First-principles data

According to r²SCAN+rVV10, PdIF (No. 7) has a calculated bandgap energy of 0.37 eV.
According to r²SCANh, Ca2P3Cl (No. 15) has an average volume per atom of 26.5 Å3/atom.
Measurements on UAsS (P4/nmm) find a volume of 20.41 Å³/atom (diffraction). At the GGA-PBE level, UAsS (No. 129) shows an average volume per atom of 20.2 Å3/atom.
According to r²SCAN+U, ZnCoCr4O8 (F-43m) has a maximum local magnetic moment of 2.49 μ_B, a μ0M of 0.24 T and an energy by which FM order is favored over the best competing order of -37 meV per magnetic atom.
According to HSEsol, CsBaTaO4 (cesium barium tantalum oxide) (No. 62) has a calculated bandgap energy of 3.55 eV.
According to r²SCAN+D4, Si2H6ClF (No. 7) has a magnetic moment of 0.00 μB per atom.
According to r²SCAN, PaPtGe (protactinium platinum germanide) (No. 44) has an average volume per atom of 19.8 Å3/atom.
According to HSE, LiLa2VO6 (lithium lanthanum vanadium oxide) (No. 14) has a calculated smallest direct band-gap energy Eg,dir of 3.29 eV.
According to r²SCAN+rVV10, Cs2PdI3Cl (No. 38) has a crystal density of 4.20 g/cm^3, an energy above the lowest-energy combination of other phases of 42 meV/atom and a cohesive energy (E_coh) of 2.93 eV per atom.
According to GGA-PBE, RbGaH2 (rubidium gallium hydride) (No. 62) has a magnetic moment of 0.00 μB per atom.
At the r²SCAN level, Ni6PtSb (nickel platinum antimonide) (No. 187) shows a magnetic moment of 0.40 μB per atom.
According to r²SCAN, Ba2MgS2F2 (No. 119) has a calculated smallest direct band-gap energy Eg,dir of 3.40 eV.
According to r²SCAN+rVV10, CdPt3O6 (cadmium platinum oxide) (No. 65) has a compression modulus of 227 GPa.
At the r²SCAN level, HfTiO4 (I41/amd) shows a r2SCAN electronic dielectric constant of 4.62.
At the r²SCAN level, LuRhPb intermetallic (No. 189) (spin polarisation off) shows a modulus of rigidity of 41.3 GPa and an E of 110 GPa.
According to r²SCAN with spin-orbit coupling, RbBaIrH6 (F-43m) has a spin-orbit split-off energy ΔSO (r2SCAN) of 0.585 eV, a r2SCAN spin splitting at the valence band maximum of 0.000 meV, a r2SCAN-calculated Rashba SOC parameter α of the VB edge of 0.00 eV Å, a conduction-band-edge spin splitting calculated with r²SCAN of 6 meV and a Rashba parameter at the conduction band minimum (r2SCAN) of 0.13 eV Å.
At the r²SCAN level, LiYSiO4 (No. 43) shows an average volume per atom of 12.2 Å3/atom.
At the r²SCAN+U level, VPoCl6 (No. 146) shows an average volume per atom of 28.7 Å3/atom.
At the r²SCAN level, LaPmO3 (lanthanum promethium oxide) (No. 8) shows a crystal density of 6.88 g/cm^3 and an energy above the lowest-energy combination of other phases of 16 meV/atom.
At the r²SCAN level, LuFe4Si2 (lutetium iron silicide) (No. 65) shows an average volume per atom of 14.2 Å3/atom.
At the r²SCAN level, BaEu2(BO3)2 (No. 8) shows a crystal density of 6.09 g/cm^3, an energy above the lowest-energy combination of other phases of 37 meV/atom, a cohesive energy (E_coh) of 6.26 eV per atom and a D(EF) of 0.10 per eV per atom.
At the r²SCAN level, Fe2NiPd intermetallic (No. 123) shows a crystal density of 9.22 g/cm^3, an energy above the lowest-energy combination of other phases of 29 meV/atom, a cohesive energy (E_coh) of 4.61 eV per atom and a D(EF) of 0.61 per eV per atom.
At the r²SCAN+rVV10 level, K2BaCu3As3 (potassium barium copper arsenide) (No. 189) shows an E_f of -0.52 eV per atom.
According to r²SCAN, Zr2Co3CuSn2 intermetallic (No. 115) has an average volume per atom of 15.6 Å3/atom.